Q: What does PBEsol give for Cs$_{2}$SnGeCl$_{6}$ (P4/mmm)?
A: The unit-cell edge length a is 5.372 Å, the lattice parameter c is 10.74 Å, the mass density is 3.589 g/cm^3 and the average nearest-neighbour interatomic distance is 2.863 Å.

Task: estimate the PBEsol result for Zr$_{10}$CrSb$_{5}$ (I422) (ε_[110] = +1%, uniaxial).
Answer: unit-cell edge length a 11.11 Å, lattice parameter c 5.473 Å, mass density 7.731 g/cm^3, average nearest-neighbour interatomic distance 2.828 Å, shortest Sb–neighbor distance in the first coordination shell 2.736 Å and longest Sb bond length in the first coordination shell 3.264 Å

Q: What does PBE give for YSc6AlN8 (Pmm2)?
A: The unit-cell edge length a is 3.187 Å, the b-axis lattice constant is 4.563 Å, the lattice parameter c is 12.78 Å, the mass density is 4.448 g/cm^3 and the average nearest-neighbour interatomic distance is 2.225 Å.

Q: What does PBE+U give for Pb$_{2}$V$_{2}$O$_{7}$ (Imma)?
A: The unit-cell edge length a is 7.239 Å, the b-axis lattice constant is 10.24 Å and the lattice parameter c is 7.642 Å.

Q: What does PBEsol give for ScBa2NbO6 (P4/mmm)?
A: The unit-cell edge length a is 4.099 Å, the lattice parameter c is 8.273 Å, the mass density is 6.075 g/cm^3, the average nearest-neighbour interatomic distance is 2.167 Å, the shortest Nb–neighbor distance in the first coordination shell is 1.938 Å and the longest Nb bond length in the first coordination shell is 2.049 Å.

Q: What does r²SCAN give for TlBiSe$_{2}$ (R$\bar{3}$m)?
A: The unit-cell edge length a is 4.277 Å, the lattice parameter c is 22.82 Å, the mass density is 7.871 g/cm^3 and the average nearest-neighbour interatomic distance is 3.046 Å.
As measured, TlBiSe2 (R-3m) has a = 4.24, c = 22.33 Å (rhombohedral, hexagonal axes).

Task: estimate the PBEsol result for 3C-SiC (F-43m) (+1% biaxial strain in the (111) plane).
Answer: unit-cell edge length a 4.382 Å, mass density 3.165 g/cm^3, average nearest-neighbour interatomic distance 1.888 Å, shortest C–neighbor distance in the first coordination shell 1.888 Å, longest C bond length in the first coordination shell 1.901 Å and relative change in the (111) interplanar spacing -0.213 %
Experimentally, unstrained SiC (3C, F-43m) has a = 4.36 Å (300 K) and a density of 3.21 g/cm³.

Q: What does PBEsol give for Al$_{2}$SbAs (P$\bar{4}$m2) (chemically ordered, P222)?
A: The unit-cell edge length a is 4.191 Å, the lattice parameter c is 5.922 Å, the mass density is 4.002 g/cm^3 and the average nearest-neighbour interatomic distance is 2.534 Å.

Task: estimate the r²SCAN result for HgZn$_{7}$Te$_{8}$ (Pm) (+3% equibiaxial strain in (010)).
Answer: unit-cell edge length a 7.781 Å, b-axis lattice constant 4.277 Å, lattice parameter c 14.91 Å, mass density 5.707 g/cm^3, average nearest-neighbour interatomic distance 2.684 Å and shortest Zn–neighbor distance in the first coordination shell 2.656 Å

Q: What does PBE give for paraelectric CsH$_{2}$PO$_{4}$?
A: The unit-cell edge length a is 4.954 Å, the b-axis lattice constant is 6.451 Å, the lattice parameter c is 7.996 Å, the mass density is 3.107 g/cm^3, the average nearest-neighbour interatomic distance is 1.486 Å and the β angle of the conventional unit cell is 106.0 °.
Measurements on it find a = 7.912, b = 6.383, c = 4.88 Å (X-ray diffraction, on the paper's own axes) and a density of 3.304 g/cm³ (298 K).

Task: estimate the PBEsol result for BaYCuCoO5 (P4mm).
Answer: unit-cell edge length a 3.811 Å, lattice parameter c 7.419 Å, mass density 6.608 g/cm^3, average nearest-neighbour interatomic distance 2.038 Å, shortest Cu–neighbor distance in the first coordination shell 1.922 Å and longest Cu bond length in the first coordination shell 1.922 Å

Q: What does PBEsol give for HfZrO$_{4}$ (P$\bar{4}$m2) (P = 4 GPa)?
A: The unit-cell edge length a is 3.551 Å, the lattice parameter c is 5.107 Å, the mass density is 8.606 g/cm^3, the average nearest-neighbour interatomic distance is 2.066 Å, the shortest O–neighbor distance in the first coordination shell is 2.060 Å and the longest O bond length in the first coordination shell is 2.072 Å.

Q: What does r²SCAN give for AuSn8Sb (C222) (-2.4% biaxial strain in the (001) plane)?
A: The unit-cell edge length a is 6.361 Å, the b-axis lattice constant is 12.23 Å, the lattice parameter c is 6.965 Å, the mass density is 7.772 g/cm^3, the average nearest-neighbour interatomic distance is 2.927 Å and the shortest Au–neighbor distance in the first coordination shell is 2.872 Å.

Q: What does r²SCAN give for CdZn5S6 (P3m1) (at 0.5 GPa)?
A: The unit-cell edge length a is 3.845 Å, the lattice parameter c is 19.05 Å, the mass density is 4.301 g/cm^3, the average nearest-neighbour interatomic distance is 2.340 Å, the shortest S–neighbor distance in the first coordination shell is 2.316 Å and the longest S bond length in the first coordination shell is 2.523 Å.

Q: What does PBE give for Ba2SnTiO6 (P4/mmm)?
A: The unit-cell edge length a is 5.803 Å, the lattice parameter c is 4.126 Å, the mass density is 6.421 g/cm^3 and the average nearest-neighbour interatomic distance is 2.197 Å.

Task: estimate the PBEsol result for Sr2HfTiO6 (P4/mmm).
Answer: unit-cell edge length a 5.640 Å, lattice parameter c 4.019 Å, mass density 6.463 g/cm^3, average nearest-neighbour interatomic distance 2.137 Å, shortest Hf–neighbor distance in the first coordination shell 2.009 Å and longest Hf bond length in the first coordination shell 2.047 Å

Task: estimate the PBE result for GeBiGaTe$_{4}$ (I$\bar{4}$m2).
Answer: unit-cell edge length a 6.099 Å, lattice parameter c 11.71 Å, mass density 6.571 g/cm^3 and average nearest-neighbour interatomic distance 2.965 Å

Q: What does PBEsol give for Cs$_{2}$AgSbCl$_{6}$ double perovskite?
A: The unit-cell edge length a is 10.57 Å, the mass density is 3.987 g/cm^3, the average nearest-neighbour interatomic distance is 2.859 Å, the shortest Cs–neighbor distance in the first coordination shell is 3.736 Å and the longest Cs bond length in the first coordination shell is 3.736 Å.
Experimentally, it has a = 10.701 Å (powder X-ray diffraction).

Q: What does r2SCAN+D3(BJ) give for Ag$_{2}$ZnSiH$_{8}$ (P3m1)?
A: The unit-cell edge length a is 4.647 Å, the lattice parameter c is 8.710 Å, the mass density is 3.235 g/cm^3 and the average nearest-neighbour interatomic distance is 1.598 Å.

Task: estimate the r²SCAN result for YScAlN$_{3}$ (Cm).
Answer: unit-cell edge length a 16.50 Å, b-axis lattice constant 3.185 Å, lattice parameter c 5.529 Å, mass density 4.897 g/cm^3, average nearest-neighbour interatomic distance 2.191 Å and β angle of the conventional unit cell 108.8 °

Task: estimate the r²SCAN result for CdZn$_{2}$S$_{3}$ (P3m1) (ε_[1$\bar{1}$00] = -3.6%, uniaxial).
Answer: unit-cell edge length a 3.819 Å, lattice parameter c 19.54 Å, mass density 4.451 g/cm^3, average nearest-neighbour interatomic distance 2.352 Å, shortest S–neighbor distance in the first coordination shell 2.316 Å and longest S bond length in the first coordination shell 2.526 Å

Q: What does PBE+U give for RbZnNiF6 (Imma)?
A: The unit-cell edge length a is 7.241 Å, the b-axis lattice constant is 7.456 Å and the lattice parameter c is 10.31 Å.

Q: What does PBE give for Mn$_{10}$Ga$_{3}$As$_{3}$ (P$\bar{6}$2m)?
A: The unit-cell edge length a is 7.153 Å and the lattice parameter c is 4.985 Å.

Q: What does LDA give for Na2MgCd (P63/mmc) (+1.5% uniaxial strain along [1-100])?
A: The unit-cell edge length a is 5.044 Å, the lattice parameter c is 9.510 Å, the mass density is 2.931 g/cm^3, the average nearest-neighbour interatomic distance is 3.011 Å, the shortest Cd–neighbor distance in the first coordination shell is 2.886 Å and the longest Cd bond length in the first coordination shell is 3.369 Å.

Task: estimate the PBEsol result for SrHfNi2Sb2 (#160) (-1% strain applied along the [1-100] axis).
Answer: unit-cell edge length a 4.292 Å, lattice parameter c 23.95 Å, mass density 8.125 g/cm^3, average nearest-neighbour interatomic distance 2.586 Å, shortest Ni–neighbor distance in the first coordination shell 2.382 Å and longest Ni bond length in the first coordination shell 2.658 Å

Task: estimate the PBE result for Pb$_{2}$InNbO$_{6}$ (Amm2) (-1% equibiaxial strain in (100)).
Answer: unit-cell edge length a 8.212 Å, b-axis lattice constant 5.959 Å, lattice parameter c 6.103 Å, mass density 7.985 g/cm^3, average nearest-neighbour interatomic distance 2.047 Å and shortest O–neighbor distance in the first coordination shell 1.852 Å

Q: What does PBE give for In7AlP2As6 (Pm) (at 2 GPa)?
A: The unit-cell edge length a is 8.494 Å, the b-axis lattice constant is 4.243 Å, the lattice parameter c is 11.97 Å, the mass density is 5.165 g/cm^3, the average nearest-neighbour interatomic distance is 2.558 Å and the shortest In–neighbor distance in the first coordination shell is 2.547 Å.

Q: What does PBEsol give for In2AlSb3 (I-4m2)?
A: The unit-cell edge length a is 4.524 Å, the lattice parameter c is 19.19 Å, the mass density is 5.258 g/cm^3 and the average nearest-neighbour interatomic distance is 2.751 Å.

Q: What does PBE give for RbFe$_{2}$In$_{9}$ (Cmmm)?
A: The unit-cell edge length a is 9.007 Å, the b-axis lattice constant is 15.74 Å and the lattice parameter c is 4.253 Å.

Task: estimate the PBEsol result for SnPbGe$_{2}$ (P$\bar{4}$m2) (-0.5% equibiaxial strain in (110)).
Answer: unit-cell edge length a 4.389 Å, lattice parameter c 6.179 Å, mass density 6.573 g/cm^3, average nearest-neighbour interatomic distance 2.671 Å, shortest Pb–neighbor distance in the first coordination shell 2.710 Å and longest Pb bond length in the first coordination shell 2.710 Å

Task: estimate the PBEsol result for Cd3SSeTe (P3m1) (-1% biaxial strain in the (11-20) plane).
Answer: unit-cell edge length a 4.315 Å, lattice parameter c 10.56 Å, mass density 5.560 g/cm^3, average nearest-neighbour interatomic distance 2.599 Å, shortest Se–neighbor distance in the first coordination shell 2.610 Å and longest Se bond length in the first coordination shell 2.642 Å

Q: What does r²SCAN give for Cs$_{2}$ZnBr$_{4}$ (Pnma) (ε_[010] = +0.5%, uniaxial)?
A: The unit-cell edge length a is 10.29 Å, the b-axis lattice constant is 7.787 Å, the lattice parameter c is 13.52 Å, the mass density is 3.990 g/cm^3, the average nearest-neighbour interatomic distance is 2.777 Å and the shortest Zn–neighbor distance in the first coordination shell is 2.405 Å.
Experimentally, Cs2ZnBr4 (Pnma) has a = 10.196, b = 7.77, c = 13.517 Å (diffraction, on the paper's own axes).